Computed values

Task: estimate the PBEsol result for tetragonal CsLi2TaS4 (cesium lithium tantalum sulfide) (I-42m, No. 121).
Answer: mean clamped-ion dielectric constant 4.506, directionally averaged long-wavelength refractive index 2.123 and ne − no 0.076

Task: estimate the rev-vdW-DF2 result for orthorhombic C1 Hf2 Si1 (Pmn2_1, No. 31).
Answer: N(E) within ~0.2 eV of EF 0.432 states/eV per atom

Q: What does TM give for PtAg5 (P4/mmm)?
A: The N(E) within ~0.2 eV of EF is 0.331 states/eV per atom and the ΔE relative to P-62m is -4.07 meV/atom.

Q: What does r²SCAN+D3(BJ) give for tetragonal Nb3S2 (niobium sulfide) (I4/mmm, No. 139)?
A: The a-axis length is 3.333 angstrom, the unit-cell parameter c is 15.21 angstrom, the density ρ is 6.739 g/cm^3, the average nearest-neighbor distance ⟨dNN⟩ is 2.552 angstrom and the mean interatomic distance between niobium and its 8 nearest neighbouring atoms is 2.747 angstrom.

Task: estimate the PBEsol result for LiSrSb (P63/mmc).
Answer: theoretical direct gap Eg,dir 1.081 eV

Task: estimate the PBEsol result for monoclinic Y6Cr2InN3 (yttrium chromium indium nitride) (C2/m, No. 12) (remark: not the ground state).
Answer: cell volume per atom 19.7 Å3/atom

Q: What does r²SCAN give for orthorhombic RuCoAl intermetallic (Cmcm, No. 63) (+1.6% equibiaxial strain in (001))?
A: The cell volume per atom is 13.2 Å3/atom.

Q: What does r²SCAN give for monoclinic Hf1 O8 P2 Sr1 (C2/m, No. 12)?
A: The min. optical phonon freq. at Γ (imag. as negative) is -32.15 cm⁻¹, the mean clamped-ion dielectric constant is 2.833 and the directionally averaged long-wavelength refractive index is 1.683.

Task: estimate the LDA result for open-framework silicon (Si24) (Cmcm, No. 63) ((010)-plane biaxial strain: +1%, cell clamped out of plane).
Answer: ΔE vs. the undeformed cell 2.500 meV/atom and average in-plane stress (tensile positive) 1.856 GPa

Q: What does AM05 give for tetragonal Ta2Ni intermetallic (I4/mmm, No. 139)?
A: The cell volume per atom is 15.1 Å3/atom.
As measured, Ta2Ni (I4/mcm) has a volume of 15.69 Å³/atom (diffraction).

Q: What does PBEsol give for wurtzite InSb (P63mc) (+1.5% shear strain between [0001] and [1-100])?
A: The min. optical phonon freq. at Γ (imag. as negative) is 27.88 cm⁻¹.

Q: What does B1WC give for HfO2 (P42/nmc)?
A: The theoretical direct gap Eg,dir is 6.228 eV.
Experimentally, HfO2 (monoclinic, P21/c) has a smallest direct gap of 5.61 eV (powder, 300 K, diffuse reflectance).

Task: estimate the PET-MAD-S 1.6 (machine-learned potential) result for rhombohedral MgHg3Ir2Cu6 intermetallic (R3m, No. 160).
Answer: cell volume per atom 14.9 Å3/atom

Q: What does PBEsol give for triclinic PbHfSe3 (lead hafnium selenide) (P-1, No. 2)?
A: The bulk modulus B0 is 28 GPa.

Task: estimate the vdW-DF3-opt2 result for rhombohedral As4 Ga4 Mg1 Se1 (R3m, No. 160) (remark: doubtful: it includes the strain energy of another functional's geometry).
Answer: formation energy -0.49 eV per atom

Task: estimate the r²SCAN result for tetragonal YZr2Ni intermetallic (P4mm, No. 99).
Answer: cell volume per atom 21.8 Å3/atom